Within PBE+D3(BJ), the (10-10) surface of hcp Mg (space group P63/mmc) (16.5 Å film) is found to have a calculated bandgap of 0.00 eV. Experimentally, bulk Mg (P63/mmc) has a band gap of 0 eV (a metal, no gap).
Within HSE06@PBE, Au6AsPS6 (space group R3) is found to have a calculated bandgap of 2.14 eV.
Within GGA-PBE, the (110) surface of AgGaTe2 (space group I-42d) (8.9 Å film) is found to have a calculated bandgap of 1.24 eV. In experiments on bulk AgGaTe2 (chalcopyrite, I-42d), the band gap is 1.32 eV (298 K, direct).
The (110) facet of IrSn2 (space group No. 225) (11.2 Å thick layer) was studied in GGA-PBEsol, where its calculated bandgap equals 0.00 eV. In the lab, bulk IrSn2 (Fm-3m) shows a band gap of 0 eV (a metal, no gap).
Within r²SCAN, the (100) facet of HfNZr (space group No. 31) (8.2 Å thick layer) is found to have a calculated bandgap of 0.00 eV.
The (001) surface of ZnSeO4 (space group P2/c) (7.2 Å film) was studied in GGA-PBE (remark: doubtful: the cells may differ in a second way, such as a distortion that only some of them made, so their differences needn't come from the stated change), where its calculated bandgap equals 2.10 eV.
Within r²SCAN, the (001) surface of BaCeO3 (space group Pnma) (12.4 Å film) is found to have a calculated bandgap of 2.30 eV. Experiment gives bulk BaCeO3 (Pnma) an optical gap of 4.1 eV (at an unstated temperature, by optical absorption spectroscopy).
Within SCAN, diamond (carbon) is found to have a calculated bandgap of 4.57 eV. Experimentally, it has a band gap of 5.47 eV (diamond II).
Within r²SCAN, the (100) surface of ThSbTe (space group P4/nmm) (10.9 Å film) is found to have a calculated bandgap of 0.00 eV.
The (100) facet of monoclinic gallia (6.1 Å thick layer) was studied in PBE0@PBE, where its calculated bandgap equals 4.46 eV. Measurements on bulk Ga2O3 (β, C2/m) find an optical gap of 4.7 eV (single crystal, (100) face, UV transmission).
Mg2PBr (space group P-6m2) was studied in GLLB-SC, where its calculated bandgap equals 2.89 eV.
The (110) surface of zinc-blende CdS (space group F-43m) (10.3 Å film) was studied in LDA, where its calculated bandgap equals 1.41 eV. Experiment gives bulk CdS (sphalerite, F-43m) a band gap of 2.42 eV (298 K).
A nanosheet of matlockite-type BrFPb (1L) was studied in LDA, where its calculated bandgap equals 2.84 eV.
Within PBE+D3(BJ), a sheet of BiSbTe3 (space group R3m) (1 layer) is found to have a calculated bandgap of 0.83 eV.
Sc4Sb3AsSe8Te4 (space group R3m) was studied in GLLB-SC, where its calculated bandgap equals 0.99 eV.
A nanosheet of 4H-tin(IV) selenide (space group No. 186) (2 layers thick) was studied in HSE, where its calculated bandgap equals 1.23 eV. When bulk SnSe2 (P-3m1) is measured, the band gap is 1.2 eV (300 K, optical absorption).
The (010) facet of O4TaTi (space group No. 65) (13.6 Å thick layer) was studied in vdW-DF-C09, where its calculated bandgap equals 0.00 eV.
Within PBE+D3(BJ), a nanosheet of 1T-SSeSn (3 layers thick) is found to have a calculated bandgap of 0.63 eV. Experimentally, SSeSn (alloy, P-3m1) has a band gap of 1.59 eV (nanostructure, diffuse reflectance).
A nanosheet of GeP (germanium phosphide) (space group No. 12) (1L) was studied in HSE (remark: doubtful: the result may owe much to the strain of another method's geometry), where its calculated bandgap equals 2.13 eV. When bulk GeP (C2/m) is measured, the band gap is 0.9 eV.
The (11-20) surface of wurtzite GaAs (space group P63mc) (12.0 Å film) was studied in HSE06@PBE, where its calculated bandgap equals 1.71 eV. When bulk GaAs (cubic, F-43m) is measured, the band gap is 1.35 eV.
The (100) surface of MgAg3 (space group I4/mmm) (4.1 Å film) was studied in GGA-PBEsol, where its calculated bandgap equals 0.00 eV.
The (10-10) facet of wurtzite aluminium phosphide (space group No. 186) (10.0 Å thick layer) was studied in HSE06@PBE, where its calculated bandgap equals 2.57 eV. In experiments on bulk AlP (F-43m), the band gap is 2.5 eV (4 K, excitonic edge of the indirect gap).
Ag2Cl6Re (space group No. 148) was studied in HSE06@PBE, where its calculated bandgap equals 2.29 eV.
Within GGA-PBEsol, BaSr (space group No. 65) is found to have a calculated bandgap of 0.00 eV.
LaNbO8TaY (space group No. 5) was studied in HSE06@PBE, where its calculated bandgap equals 5.66 eV.
Within GGA-PBE, Al2AsBi2In (space group No. 8) is found to have a calculated bandgap of 0.00 eV.
Within GGA-PBEsol, the (100) facet of HgSeTe2Zn2 (space group No. 44) (6.4 Å thick layer) is found to have a calculated bandgap of 1.23 eV.
The (100) surface of LaNi2P2 (space group I4/mmm) (8.0 Å film) was studied in LDA, where its calculated bandgap equals 0.00 eV. Measurements on bulk LaNi2P2 (I4/mmm) find a band gap of 0 eV (a metal, no gap).
Within GGA-PBE, Ag4Li3Mg (space group No. 229) is found to have a calculated bandgap of 0.00 eV.
The (111) facet of L12 MnPt3 (space group No. 221) (6.7 Å thick layer) was studied in r²SCAN, where its calculated bandgap equals 0.00 eV.
The (110) facet of galena (lead sulphide) (space group No. 225) (4.2 Å thick layer) was studied in HSE06@PBE, where its calculated bandgap equals 2.43 eV. In experiments on bulk PbS (Fm-3m), the band gap is 0.4 eV (bulk).
Within LDA, the (110) facet of CoRuTaTi (space group No. 99) (8.6 Å thick layer) is found to have a calculated bandgap of 0.00 eV.